First-principles data

HSE06@PBE gives the (100) surface of GaPSe4 [I-4] (slab thickness = 9.0 Å) a computed direct band gap of 2.230 eV. GGA-PBE gives a neutral Zn-on-Sn antisite defect (Zn_Sn) in SnZnP2 [P-4m2] (pure-element reservoirs, 32-atom supercell) an E_f of 1.0 eV. HSE03 gives a neutral P interstitial (P_i) in Al3P2As [P3m1] (biaxial ε_∥ = -1.2% in (0001) ({111} in cubic indices), 24 atoms/cell) a total spin moment per cell of 1 μ_B and a largest local spin magnetic moment μ_spin of 0.278 μ_B. GGA-PBE gives the (0001) surface of InGaO3 [R-3] (14.3 Å film) an electron affinity χ of 4.6 eV. GGA-PBE predicts that the (110) surface of CoMn [Pm-3m] (9.9 Å film) has a magnetic moment of 2.0 Bohr magnetons per atom. r²SCAN gives a (001)-oriented film of ordered W0.5Mo0.5 (film thickness ~9 Å, {110}-oriented with respect to the parent cubic axes) a N(E) within ~0.2 eV of E_F of 0.762 states/eV per atom. HSEsol gives the (11-20) surface of ordered Cd0.5Hg0.5S0.5Se0.5 [P3m1] (slab thickness = 4.3 Å) a computed energy band gap of 2.7 eV. GGA-PBE gives the (100) surface of La2Sb [I4/mmm] (slab thickness = 7.0 Å) an average distance from each atom to its closest neighbor of 3.306 Å, a vertical distance between the film's topmost and bottommost nuclei of 5.869 Å and a shortest interatomic contact of 3.263 Å. LDA predicts that the (010) surface of BiSeI [Pnma] (slab thickness = 8.4 Å) has an average distance from each atom to its closest neighbor of 2.766 Å, a vertical distance between the film's topmost and bottommost nuclei of 6.889 Å and a shortest interatomic contact of 2.652 Å. PET-MAD-S 1.6+D3(BJ) (machine-learned potential) predicts that TiSiC2 [R3m] has a bulk modulus B_0 of 188 GPa. SevenNet-l3i5 (machine-learned potential) predicts that the (0001) surface of Pt3Mg2O8 [R-3m] (slab thickness = 14.5 Å) has a γ_surf of 0.5 J m-2. GGA-PBE predicts that AgCoSiGe [Pmc21] (remark: doubtful: it includes the strain energy of another functional's geometry) has an E_f of 0.0 eV/atom. GGA-PBEsol predicts that the (110) surface of zinc-blende BiGa (slab thickness = 6.7 Å) has a work function Φ of 4.3 eV. GGA-PBEsol predicts that Pb6S5Se [P-3m1] (remark: without LO-TO splitting) has a highest-frequency Γ mode without LO–TO splitting of 230 cm-1. r²SCAN predicts that the (11-20) surface of millerite (NiS) (slab thickness = 9.4 Å) has a work function Φ of 5.5 eV. HSE06@PBE predicts that the (001) surface of ordered Ge0.25Si0.75 [C2/m] (d_slab = 20.0 Å, hydrogen termination) has an electron affinity χ of 3.5 eV. LDA gives In substituting for Sn in NbSnS4 [P-3m1] (1 in 4) (remark: doubtful: it includes the strain energy of another functional's geometry) a substitution energy E_sub of 0.3 eV. PBE+rVV10L predicts that Bi replacing Mo (Bi_Mo) (site 1 of 3) in ordered MoS0.5Se1.5 [P-6m2] (1/12 substitution) (remark: doubtful) has a total spin moment per cell of 0.491 μ_B and a largest local spin magnetic moment μ_spin of 0.185 μ_B. r²SCAN gives the (100) surface of Ni2LaP2 [I4/mmm] (slab thickness = 5.9 Å) a γ_surf of 1.4 J m-2. GGA-PBE gives the (100) surface of ordered Zr0.5Ti0.5O2 [C2/m] (slab thickness = 15.4 Å) an IP of 6.0 eV. GGA-PBEsol gives a neutral O interstitial in WMoN2 [P3m1] (32-atom cell) a largest atomic shift in the host crystal of 0.333 Å. HSE06@PBE gives GeSnSi4N8 [Pm] a computed energy band gap of 4.2 eV. TPSS predicts that TaNbCo4 [F-43m] has a N(E) within ~0.4 eV of E_F of 1.486 states/eV per atom, a spin polarization P close to the Fermi level of -9.73 % and a largest local spin magnetic moment μ_spin of 0.316 μ_B. HSE06@PBE gives the (111) surface of Cs2TeCl6 [Fm-3m] (11.6 Å film) a computed energy band gap of 3.3 eV. As measured, bulk Cs2TeCl6 (Fm-3m) has an optical gap of 2.51 eV (powder, optical absorption edge). AM05 gives a neutral Se vacancy defect (Vac_Se) in Rh2CuSe4 [I41/amd] (28-atom supercell) a N(E) within ~0.4 eV of E_F of 0.443 states/eV per atom. GGA-PBEsol gives the (11-20) surface of PdFe [R-3m] (slab thickness = 9.3 Å) an average distance from each atom to its closest neighbor of 2.543 Å, a vertical distance between the film's topmost and bottommost nuclei of 8.018 Å and a shortest interatomic contact of 2.419 Å. vdW-DF-cx predicts that the (010) surface of Ge2Sb2Te5 [Cm] (slab thickness = 9.0 Å) has a work function Φ of 4.7 eV. As measured, Ge2Sb2Te5 (metastable rock salt, Fm-3m) has a work function of 5.1 eV (film, (111) face, laser photoemission). Stillinger-Weber (force field) predicts that ordered ZnS0.25Se0.25Te0.5 [P3m1] has a c44 of 27.32 GPa, a ν_VRH of 0.324, a speed of sound (longitudinal, polycrystalline) of 5.013 km s⁻¹, a transverse sound velocity v_t of the polycrystalline aggregate of 2.555 km s⁻¹ and a Debye characteristic temperature from elastic data of 291.8 K. PET-OMat-S (machine-learned potential) predicts that ZnAuHf4 [C2/m] has a minimum optical phonon frequency ω_min at the Γ point (imaginary modes negative) of 39.63 cm-1. HSE06@PBE predicts that an isolated sheet of alpha-GeSe [Pnma] (3-layer) has an IP of 4.8 eV. Experiment gives GeSe (orthorhombic (GeS-type, Pnma)) an ionisation energy of 5.47 eV (photoemission). GGA-PBE predicts that Na2CuW2O8 [P-1] has a direction-averaged hole mass m_h (harmonic mean) of 1.506 m0. GGA-PBE gives the (001) surface of PdSbTe [P213] (slab thickness = 6.6 Å) an IP of 4.7 eV.